rock-salt hafnium(III) nitride; HSE; N(E) within ~0.2 eV of EF 0.265 states/eV per atom; average vF 12.40 10⁵ m/s
ZnRhTe in F-43m, +2.4% biaxial strain in the (110) plane; LDA+SOC (remark: doubtful: the differences between the cells may be largely numerical noise or rounding); N(E) within ~0.2 eV of EF 0.477 states/eV per atom
Mn2NiMoO6 in R3, at 2 GPa; r²SCAN (remark: doubtful); N(E) within ~0.2 eV of EF 0.410 states/eV per atom; largest local spin magnetic moment μ_spin 4.230 μ_B
B20 manganese silicide in P2_13, no. 198, external pressure of 15 GPa; r²SCAN; N(E) within ~0.2 eV of EF 0.381 states/eV per atom; spin polarisation of the electronic states near the Fermi level -85.57 %; largest local spin magnetic moment μ_spin 1.102 μ_B [experiment: MnSi (B20, P213) at ambient pressure: ordered moment 0.4 μB (for Mn, approximate, low-temperature helical phase)]
NiPtCoSi3 in Pmm2, no. 25, -3.6% [100] uniaxial strain; HSE; N(E) within ~0.2 eV of EF 0.357 states/eV per atom
Ga4PtIrSr2 in Amm2, no. 38, under biaxial strain of +1.5% in the (001) plane; MS-PBEl; N(E) within ~0.2 eV of EF 0.413 states/eV per atom
VCu2SeS3 in Cm, no. 8; LDA; N(E) within ~0.2 eV of EF 0.681 states/eV per atom
NiW3Hf2 in C2, no. 5, external pressure of 8 GPa; r²SCAN; N(E) within ~0.2 eV of EF 0.766 states/eV per atom
NbTi5C2As2 in Amm2, no. 38; r²SCAN; N(E) within ~0.2 eV of EF 0.399 states/eV per atom
SnInSb in I4mm, no. 107, keeping the InSnBi lattice; SCAN+rVV10 (remark: doubtful: it relaxed to a cell whose proportions differ from the given one's by over 8%); N(E) within ~0.2 eV of EF 0.526 states/eV per atom; average vF 9.913 10⁵ m/s
Ca2NiN2 in C2/m, -0.5% uniaxial strain along [010]; LDA; N(E) within ~0.2 eV of EF 0.418 states/eV per atom
In3GeBi in P2_1/m, no. 11; r²SCAN (remark: doubtful); N(E) within ~0.2 eV of EF 0.444 states/eV per atom
NiPt5Fe4 in P4/mmm, no. 123, external pressure of 1.5 GPa; optPBE-vdW; N(E) within ~0.2 eV of EF 0.908 states/eV per atom; spin polarisation of the electronic states near the Fermi level -37.52 %; largest local spin magnetic moment μ_spin 2.884 μ_B
ZnPt4Fe in P4/mmm, no. 123, under biaxial strain of -4.5% in the (001) plane, other dimensions fixed; LDA; N(E) within ~0.2 eV of EF 0.714 states/eV per atom; spin polarisation of the electronic states near the Fermi level 15.11 %; largest local spin magnetic moment μ_spin 2.491 μ_B; orbital moment of the most magnetic element 0.044 μ_B; strain energy per atom 118.0 meV/atom; average of the two in-plane principal stresses (tension taken as positive) -34.44 GPa
SnHf2 in I4/mmm, no. 139, under biaxial strain of +1.5% in the (001) plane; MN15-L (remark: doubtful: the average over energy may be far from the value at the Fermi level itself, and can even change the other way); N(E) within ~0.2 eV of EF 0.460 states/eV per atom
ZnMn3La2Si4 in P-4m2, no. 115, FM spin arrangement; rev-vdW-DF2; N(E) within ~0.2 eV of EF 0.699 states/eV per atom; spin polarisation of the electronic states near the Fermi level -25.42 %; largest local spin magnetic moment μ_spin 2.785 μ_B
Pd4Sr2As3 in I-4m2, no. 119, under biaxial strain of -0.5% in the (001) plane; GGA-PBEsol; N(E) within ~0.2 eV of EF 0.487 states/eV per atom; strain energy per atom 0.544 meV/atom; average of the two in-plane principal stresses (tension taken as positive) -0.653 GPa
Rh5Cu3 in Cmmm; r²SCAN; N(E) within ~0.2 eV of EF 1.247 states/eV per atom; GH 87.39 GPa; VRH Young's modulus 232.3 GPa; ν_VRH 0.329; polycrystalline P-wave velocity 5.534 km/s; polycrystalline shear wave velocity 2.792 km/s
Mo3Ta in Immm, no. 71, +2% [001] uniaxial strain; GGA-PBEsol; N(E) within ~0.2 eV of EF 0.478 states/eV per atom; average vF 7.432 10⁵ m/s; strain energy per atom 5.571 meV/atom; stress along the uniaxial loading direction (positive for tension) 5.635 GPa
AlB2-type tantalum diboride in P6/mmm, no. 191; rev-vdW-DF2; N(E) within ~0.2 eV of EF 0.345 states/eV per atom; average vF 8.601 10⁵ m/s; GH 197.6 GPa; VRH Young's modulus 487.5 GPa; elastic stiffness coefficient c11 592.5 GPa; elastic stiffness coefficient c12 150.6 GPa [experiment: shear modulus 228 GPa (powder), Young's modulus 551 GPa (powder)]
In2Ta3 in R-3m, no. 166, external pressure of 2 GPa; WC; N(E) within ~0.2 eV of EF 0.621 states/eV per atom
Cu2Co5Ru in P-6m2, no. 187, applied [11-20]–[0001] shear of +1.12%; r²SCAN; N(E) within ~0.2 eV of EF 0.847 states/eV per atom; spin polarisation of the electronic states near the Fermi level -51.96 %; largest local spin magnetic moment μ_spin 1.856 μ_B
Ga2AuPt4La in R-3m, no. 166, keeping the LaPt4CuGa2 lattice; r²SCAN; N(E) within ~0.2 eV of EF 0.416 states/eV per atom
Ir2Nb in C2/m, no. 12; GGA-PBEsol; N(E) within ~0.2 eV of EF 0.919 states/eV per atom; GH 124.4 GPa; VRH Young's modulus 327.9 GPa; ν_VRH 0.318; polycrystalline P-wave velocity 5.160 km/s; polycrystalline shear wave velocity 2.664 km/s
Mo2Mn in I4/mmm; HSE (remark: not the ground state); N(E) within ~0.2 eV of EF 0.575 states/eV per atom; spin polarisation of the electronic states near the Fermi level 1.00 %; largest local spin magnetic moment μ_spin 3.885 μ_B
MoNb in R-3m, no. 166; r²SCAN; N(E) within ~0.2 eV of EF 0.849 states/eV per atom; average vF 6.148 10⁵ m/s; relative total energy (Imm2 phase taken as zero) 375.7 meV/atom
RuCaSr2O6 in I4/m, no. 87, under biaxial strain of -2.4% in the (001) plane; r²SCAN; N(E) within ~0.2 eV of EF 0.243 states/eV per atom; spin polarisation of the electronic states near the Fermi level 99.99 %; largest local spin magnetic moment μ_spin 1.178 μ_B; strain energy per atom 10.53 meV/atom; average of the two in-plane principal stresses (tension taken as positive) -5.587 GPa
Ta2SiGe3 in C2, no. 5; OFR2; N(E) within ~0.2 eV of EF 0.289 states/eV per atom
GaCu2Sr2Ge3 in Amm2, no. 38; optB88-vdW; N(E) within ~0.2 eV of EF 0.456 states/eV per atom
Ni5Co in P2/m, no. 10, under biaxial strain of +1.5% in the (100) plane; LAK; N(E) within ~0.2 eV of EF 0.719 states/eV per atom; spin polarisation of the electronic states near the Fermi level -64.68 %; largest local spin magnetic moment μ_spin 1.952 μ_B
BaMn3O4 in Cmmm; OFR2; N(E) within ~0.2 eV of EF 0.330 states/eV per atom; spin polarisation of the electronic states near the Fermi level -57.59 %; largest local spin magnetic moment μ_spin 3.938 μ_B
GaNi2Co in P4/mmm, no. 123, under biaxial strain of -2% in the (001) plane; AM05; N(E) within ~0.2 eV of EF 1.071 states/eV per atom; average vF 2.169 10⁵ m/s; spin polarisation of the electronic states near the Fermi level -56.56 %; largest local spin magnetic moment μ_spin 1.098 μ_B; strain energy per atom 7.200 meV/atom; average of the two in-plane principal stresses (tension taken as positive) -5.380 GPa